DFT results

half-Heusler BiPdY in F-43m | DFT (r2SCAN) | cell parameter a 6.687 Å; vs experiment: a = 6.63 Å (half-Heusler (MgAgAs type), single crystal, X-ray diffraction)
monoclinic IrBa3O6 (010) surface in C2/m, t_film = 12.0 Å | DFT (r2SCAN) (remark: not the ground state) | surface energy per unit area 0.77 J/m^2
Co2PtNi2Al5 in P4mm, neutral Pt-on-Al antisite (next to 5 Al, 4 Ni and 4 Pt), 40-atom cell | DFT (r2SCAN) | average outward movement of the atoms coordinating the defect site 0.061 Å | largest host-atom relaxation distance 0.150 Å
monoclinic Al2Ge2O7 (010) surface in P21/c, t_film = 4.8 Å | TASK | electron affinity 2.87 eV
hexagonal SnGaTi4 in P-6m2, Ge substitutional on Ga (GeGa), 1 in every 6 substituted | DFT (PBEsol) | density of states within about 0.4 eV of the Fermi energy 0.978 states/eV per atom
tetragonal AlGaBaTe4 (100) surface in P4/nbm, t_film = 12.6 Å | DFT (r2SCAN) | IP 5.63 eV
tetragonal ZnNiRhV in P4mm | DFT (r2SCAN) | volume 12.6 Å3/atom
monoclinic Nb2PdS4Se2 in C2/m, two-dimensional structure, 1-layer-thick film | vdW-DF3-opt2 | cleavage energy 0.39 J/m^2
trigonal RuV2 in P-3m1 | DFT (r2SCAN) | density of states within about 0.2 eV of the Fermi energy 0.514 states/eV per atom
monoclinic ordered Hf0.4Zr0.2Ti0.4S2 in C2/m, two-dimensional structure, 2-layer | HSE06+D3(BJ) | electron affinity 5.38 eV
orthorhombic Nb24Te7Br in Cmmm, dopants on mutually distant sites | r2SCAN+SOC | density of states within about 0.4 eV of the Fermi energy 0.539 states/eV per atom
tetragonal Bi4Ni (101) surface in P4/nbm, t_film = 9.0 Å | DFT (LDA) | work function Φ 4.05 eV